According to r²SCANh, Mg11PtW12O48 [P2, #3] has a cell volume per atom of 11 Å³/atom.

At the r²SCAN level, Sc2Rh3Bi2 [I4/mmm, #139] shows a cell volume per atom of 20 Å³/atom.

At the r²SCAN+U+rVV10 level, GdTi14Ge16TaO48 [R3] shows a cell volume per atom of 14 Å³/atom.

At the r²SCAN+U level, La2MgSiO6 [R-3] shows a cell volume per atom of 11 Å³/atom.

At the r²SCAN+rVV10 level, GaSb2S4Cl [P2_1/m, #11] shows a cell volume per atom of 26 Å³/atom.

At the r²SCAN+rVV10 level, Sb2(SeO6)(SO4)2 [R-3] shows a cell volume per atom of 11 Å³/atom.

At the r²SCAN level, CsC9 [P6/mmm, #191] shows a cell volume per atom of 14 Å³/atom.

At the r²SCAN level, YFeAl2 [Cmcm] shows a cell volume per atom of 18 Å³/atom.

At the HSE06 level, TeO3 [Pnma] shows a cell volume per atom of 12 Å³/atom. In experiments on TeO3 (R-3c), the volume is 11.27 Å³/atom (diffraction).

According to HSE06, LiNd3CuHf(SO4)4(TeO3)4 [P1, #1] has a cell volume per atom of 14 Å³/atom.

According to PBEsol, MnAuO2 [C2/m] has a cell volume per atom of 12 Å³/atom.

At the r²SCANh level, TlAg6Cu6Al11S24 [P1] shows a cell volume per atom of 20 Å³/atom.

At the r²SCAN level, Ru2Ir3B3 [P6_3/mmc, #194] shows a cell volume per atom of 11 Å³/atom.

At the BEEF-vdW level, Nb3Ir4Ga [I4/mmm] shows a cell volume per atom of 16 Å³/atom.

At the r²SCAN+rVV10 level, NaCl-type SnS shows a cell volume per atom of 24 Å³/atom. Experiment gives SnS (Fm-3m) a volume of 24.39 Å³/atom (diffraction).

At the r²SCAN+rVV10 level, CsNbTe3 [C222_1, #20] shows a cell volume per atom of 35 Å³/atom.